{"compound": "Co2 Rh9 Zn1", "space_group": "P4/mmm", "system": "neutral Rh vacancy (V(Rh)) (site 1 of 4), supercell of 48 atoms", "method": "HSE06 hybrid DFT", "largest local spin magnetic moment μ_spin [Bohr magnetons]": 2.458}
{"compound": "(11-20) Ag2 Cl6 Mn1 Pb1 surface", "space_group": "R-3", "system": "13.3 Å slab", "method": "HSE06 hybrid DFT", "remark": "doubtful: the result may have an error that comes from the set-up or the analysis", "largest local spin magnetic moment μ_spin [Bohr magnetons]": 4.611}
{"compound": "(001) lambda-MnO2 surface", "system": "6.0 Å slab", "method": "r2SCAN+rVV10", "remark": "not the ground state", "largest local spin magnetic moment μ_spin [Bohr magnetons]": 2.675}
{"compound": "Mo3 Na2 O16 Te3", "space_group": "C2", "system": "neutral O vacancy (V(O)) (site 6 of 8), supercell of 24 atoms", "method": "r2SCAN meta-GGA", "remark": "doubtful: the result may have an error that comes from the set-up or the analysis", "largest local spin magnetic moment μ_spin [Bohr magnetons]": 0.481}
{"compound": "fergusonite SmNbO4", "method": "PBEsol+SOC", "largest local spin magnetic moment μ_spin [Bohr magnetons]": 4.908, "magnitude of the largest atomic orbital magnetic moment [Bohr magnetons]": 2.086}
{"compound": "Cr1 K1 O2", "space_group": "C2/m", "system": "substitutional Sn on the Cr site (Sn(Cr)), 1 of 8 replaced", "method": "LDA+U", "largest local spin magnetic moment μ_spin [Bohr magnetons]": 2.908}
{"compound": "ordered Ga0.875Al0.125As0.125Sb0.875", "space_group": "R3m", "system": "neutral antisite Sb on the Ga sublattice (Sb(Ga)) (site 6 of 7), supercell of 48 atoms", "method": "DFT-LDA", "largest local spin magnetic moment μ_spin [Bohr magnetons]": 0.000}
{"compound": "Ga6N2P3As", "space_group": "P3m1", "system": "neutral P vacancy (site 1 of 3), 36-atom cell", "method": "TM", "largest local spin magnetic moment μ_spin [Bohr magnetons]": 0.212}
{"compound": "AgTl2CrCl6", "space_group": "C2/m", "method": "r2SCAN meta-GGA", "largest local spin magnetic moment μ_spin [Bohr magnetons]": 2.839}
{"compound": "(010) wolframite NiWO4 surface", "system": "11.2 Å slab", "method": "r2SCAN meta-GGA", "remark": "not the ground state", "largest local spin magnetic moment μ_spin [Bohr magnetons]": 1.675}
{"compound": "CuMoO4-III", "method": "HSE06 hybrid DFT", "remark": "not the ground state", "largest local spin magnetic moment μ_spin [Bohr magnetons]": 0.769}
{"compound": "FeB4O7", "space_group": "Cmcm", "system": "Cu substituting for Fe, 1 in 4", "method": "r2SCAN+rVV10", "remark": "doubtful: the run may have ended in a false, metastable or unconverged electronic or spin state", "largest local spin magnetic moment μ_spin [Bohr magnetons]": 3.603}
{"compound": "Hf1 O3 Sr1", "space_group": "R-3c", "system": "neutral Hf vacancy (V(Hf)), supercell of 30 atoms", "method": "MGGAC", "remark": "doubtful: the cell's symmetry or starting geometry may have kept it from a lower structure", "largest local spin magnetic moment μ_spin [Bohr magnetons]": 0.489}
{"compound": "(001) Ir1 Li2 Na2 O4 surface", "space_group": "C2/m", "system": "18.0 Å slab", "method": "r2SCAN meta-GGA", "largest local spin magnetic moment μ_spin [Bohr magnetons]": 0.543}
{"compound": "Li2MnTeO6", "space_group": "C2", "method": "MS1", "largest local spin magnetic moment μ_spin [Bohr magnetons]": 2.718}
{"compound": "delafossite ScCuO2", "space_group": "R-3m", "system": "substitutional Bi on the Cu site (Bi(Cu)), 1 of 7 replaced", "method": "HSE06 hybrid DFT", "remark": "doubtful: differences from other cells or methods may come from unequal k-meshes, smearings or other settings", "largest local spin magnetic moment μ_spin [Bohr magnetons]": 0.248}
{"compound": "NiMoO4", "space_group": "Cmcm", "experiment": "NiMoO4 (C2/m): ordered moment = 1.45 μB (for Ni, 1.5 K, neutron powder diffraction)", "method": "optB88-vdW", "largest local spin magnetic moment μ_spin [Bohr magnetons]": 1.550}
{"compound": "Cl2 Cr1 I1", "space_group": "Cmcm", "method": "optPBE-vdW", "remark": "not the ground state", "largest local spin magnetic moment μ_spin [Bohr magnetons]": 2.919}
{"compound": "Co2 Ni1 Ru2 Si10", "system": "slab cut parallel to the (110) plane, roughly 9 angstroms thick, using the ordered phase's crystallographic axes, outermost cobalt atoms replaced by vanadium", "method": "HSE06 hybrid DFT", "largest local spin magnetic moment μ_spin [Bohr magnetons]": 2.272}
{"compound": "Fe1 Ni5 Pd2", "space_group": "Pbam", "system": "neutral antisite Fe on the Ni sublattice (Fe(Ni)) (site 3 of 3), supercell of 32 atoms", "method": "HSE06 hybrid DFT", "largest local spin magnetic moment μ_spin [Bohr magnetons]": 3.558}
{"compound": "Hf3S3Se2Te", "system": "neutral S vacancy in a sheet, 36-atom cell", "method": "AM05", "largest local spin magnetic moment μ_spin [Bohr magnetons]": 0.000}
{"compound": "Lu2Si2O7", "space_group": "C2/m", "system": "Hf substituting for Lu, 1 in 6", "method": "DD-r2SCANH", "remark": "doubtful: differences from other cells or methods may come from unequal k-meshes, smearings or other settings", "largest local spin magnetic moment μ_spin [Bohr magnetons]": 0.379}
{"compound": "La2NiTiO6", "space_group": "P21/c", "system": "(010) surface, 5.5 Å film", "method": "optPBE-vdW", "largest local spin magnetic moment μ_spin [Bohr magnetons]": 1.485}
{"compound": "(010) Ba1 S3 V1 surface", "space_group": "Cmc2_1", "system": "11.4 Å slab", "method": "r2SCAN meta-GGA", "remark": "doubtful: this method may have relaxed the cell to another structure than the given one", "largest local spin magnetic moment μ_spin [Bohr magnetons]": 1.010}
{"compound": "In6ReO12", "space_group": "R-3", "method": "r2SCAN+rVV10", "largest local spin magnetic moment μ_spin [Bohr magnetons]": 0.523}
{"compound": "Ni5 O8", "space_group": "R-3m", "method": "HSEsol", "largest local spin magnetic moment μ_spin [Bohr magnetons]": 1.772}
{"compound": "(110) O8 Ru3 Sr2 surface", "space_group": "C2/m", "system": "16.2 Å slab", "method": "HSE06 hybrid DFT", "largest local spin magnetic moment μ_spin [Bohr magnetons]": 1.380}
{"compound": "(001) Br2 Cl2 Cu1 Rb2 surface", "space_group": "Cmce", "system": "7.1 Å slab", "method": "DFT-LDA", "largest local spin magnetic moment μ_spin [Bohr magnetons]": 0.435}
{"compound": "quadruple perovskite CaCu3Mn4O12", "space_group": "Im-3", "method": "r2SCAN meta-GGA", "largest local spin magnetic moment μ_spin [Bohr magnetons]": 2.709}
{"compound": "Sc7NiI12", "space_group": "R-3", "method": "GGA-PBEsol", "remark": "doubtful: the moment doesn't fit the electron count, so bands are partly filled on this k-mesh", "largest local spin magnetic moment μ_spin [Bohr magnetons]": 0.374}
{"compound": "(110) Cr1 Cs2 F6 surface", "space_group": "Fm-3m", "system": "9.4 Å slab", "method": "r2SCAN meta-GGA", "largest local spin magnetic moment μ_spin [Bohr magnetons]": 1.713}
{"compound": "Ba3NiO4", "space_group": "R-3c", "method": "r2SCAN meta-GGA", "largest local spin magnetic moment μ_spin [Bohr magnetons]": 1.373}